Simulation summary

We ran DFT-r2SCAN on rhombohedral V₂ZrO₇ (space group R3̄) and found that its formation energy from the elements is -2.89 eV per atom.
We ran DFT-r2SCAN on orthorhombic Be₄KAsSe₃ (space group Amm2) and found that its density is 3.25 g/cm³, its energy relative to competing phases is 28 meV atom⁻¹ and its energy of cohesion is 3.74 eV per atom.
When monoclinic Gd₅O₁₀Se₂Br₃ (space group C2/m) is calculated with r2SCAN+rVV10, the mean atomic volume is 16.9 Å³/atom.
When cubic IrCaN (space group P2₁3) is calculated with DFT-PBE, the total magnetic moment per atom is 0.00 μB per atom.
We ran DFT-r2SCAN on monoclinic Li₃P₂O₂N₃ (space group P2₁) and found that its mean atomic volume is 9.4 Å³/atom.
When monoclinic RuInSr₂O₆ (space group P2₁/c) is calculated with DFT-PBE, the total magnetic moment per atom is 0.00 μB per atom.
When hexagonal GaCo₄Fe₅ (space group P6₃/mmc) is calculated with DFT-r2SCAN, the formation energy from the elements is -0.10 eV per atom.
When tetragonal Ni₅Fe₄Ge₃ (space group P4/mmm) is calculated with DFT-r2SCAN, the total magnetic moment per atom is 0.93 μB per atom.
We ran DFT-HSE06 on triclinic In₂BaSiS₆ (space group P1) and found that its calculated band gap E_g is 3.43 eV.
Experimentally, YP (Fm-3m) has a band gap of 1.0 eV. When YP (space group F-43m) is calculated with DFT-HSE06, the calculated band gap E_g is 2.37 eV.
We ran DFT-r2SCAN on cubic Bi₄Ni₃Ac₃ (space group I4̄3d) and found that its formation energy from the elements is -0.63 eV per atom.
As measured, LuLaO3 (perovskite, Pnma) has an optical gap of 5.6 eV. When rhombohedral LuLaO₃ (space group R3̄c) is calculated with DFT-HSE06, the calculated band gap E_g is 5.68 eV.
When orthorhombic POCl₃ (space group Cmc2₁) is calculated with rev-vdW-DF2, the calculated minimum direct energy gap is 4.39 eV.
When Dion–Jacobson Ta₂LaCsO₇ is calculated with DFT-r2SCAN, the bulk modulus B is 86 GPa.
When trigonal HfMoO₇Se (space group P3) is calculated with DFT-r2SCAN, the total magnetic moment per atom is 0.00 μB per atom.
We ran DFT-r2SCAN on CaZrTeO6 (space group Pc) and found that its formation energy from the elements is -2.49 eV per atom.
We ran DFT-r2SCAN on tetragonal MoSiO₅ (space group P4/nmm) and found that its formation energy from the elements is -2.37 eV per atom.
In experiments on Ta2CaO6 (phase not stated), the band gap is 4.0 eV. We ran r2SCANh on rhombohedral Ta₂CaO₆ (space group R3) and found that its calculated band gap E_g is 4.31 eV.
When 3R-Nb₂CS₂ is calculated with r2SCAN+D3, the formation energy from the elements is -1.01 eV per atom.
When CrRhPt2 (space group P3121) is calculated with DFT-r2SCAN, the density is 15.77 g/cm³, the energy of cohesion is 5.36 eV per atom and the electronic DOS g(E_F) is 1.06 per eV per atom.
When KTaWO6 (space group Ima2) is calculated with DFT-r2SCAN, the formation energy from the elements is -2.69 eV per atom.
When orthorhombic ordered Hg₀.₅Zn₀.₅F₂ (space group Cmmm) is calculated with DFT-r2SCAN, the formation energy from the elements is -2.05 eV per atom.
When trigonal RuMnLiBr₆ (space group P312) is calculated with PBEsol+DMFT at 600 K, the magnetic-ion contribution to the states at the poorer edge of that gap is 77 %.
When TbAu2Pb5 (space group P4/mmm) is calculated with DFT-r2SCAN (remark: 4f levels left out), the calculated band gap E_g is 0.00 eV.
We ran DFT-r2SCAN on orthorhombic AuNa₂O (space group Pnnm) and found that its formation energy from the elements is -0.98 eV per atom.
When 3R-RhAgO₂ is calculated with DFT-r2SCAN, the total magnetic moment per atom is 0.00 μB per atom.
Experimentally, BiPbO2I (alloy, I4/mmm) has a band gap of 2.39 eV (optical absorption edge). When tetragonal BiPbO₂I (space group P4/mmm) is calculated with DFT-HSE06, the calculated band gap E_g is 1.81 eV.
We ran r2SCAN+U on monoclinic FeSr₉O₁₀ (space group C2/m) and found that its mean atomic volume is 16.9 Å³/atom.
We ran DFT-HSE06 on Rb2PdI5 (space group C2/m) and found that its calculated band gap E_g is 0.30 eV.
When triclinic NiCaO₃ (space group P1̄) is calculated with r2SCAN+U, the density is 4.39 g/cm³.
We ran DFT-r2SCAN on monoclinic Al₄Ru₅Ce (space group C2/m) (NM calculation) and found that its formation energy from the elements is -0.61 eV per atom.
When tetragonal NbMnSr₂O₆ (space group I4/mmm) is calculated with DFT-r2SCAN, the maximum atomic magnetic moment μ_max is 3.19 Bohr magnetons, the saturation magnetization is 0.00 T and the energy of the lowest non-ferromagnetic order relative to the ferromagnetic state is -18.1 meV per magnetic atom.